Computed values

We ran revTPSS on LaIn$_3$ in #221 and found that its longitudinal speed of sound is 3.68 km/s, its transverse speed of sound is 2.09 km/s and its Debye temperature is 233 K. In experiments on LaIn3 (Pm-3m), the Debye temperature is 170 K (AuCu3 type, calorimetric, fit to heat capacity over 7-300 K). When hashemite (BaCrO$_4$) is calculated with HSEsol, the volume is 14.9 Å³/atom. When it is measured, the volume is 15.38 Å³/atom (diffraction). We ran r2SCAN on delta-YH$_2$ in #225 and found that its volume is 11.7 Å³/atom. In experiments on it, the volume is 12.02 Å³/atom (diffraction). We ran HSE06 on Sr$_2$CuO$_2$Cl$_2$ in #139 (based on the r2SCAN crystal structure) (remark: on the structure from r²SCAN, of the electrons alone, at long wavelengths) and found that its refractive index is 1.93 and its birefringence is 0.141. When Ta4AlC3 in P63/mmc is calculated with vdW-DF2, the lattice constant a is 3.194 Å and the lattice constant c is 24.525 Å. When Ta4AlC3 (P63/mmc) is measured, a = 3.11, c = 24.12 Å (α (413 MAX phase)). We ran RPBE on rock-salt LiI (remark: of the electrons alone, at long wavelengths) and found that its refractive index is 1.98 and its birefringence is 0.000. In the lab, it shows a refractive index of 1.955 (NaCl type, at 589 nm, 291 K). We ran AM05 on ScAg$_2$ in #139 and found that its lattice constant a is 3.501 Å and its lattice constant c is 8.831 Å. Experimentally, it has a = 3.519, c = 8.992 Å (MoSi2 type). We ran revTPSS on K$_3$B$_6$O$_{10}$Br in #160 and found that its computed least direct gap is 5.63 eV.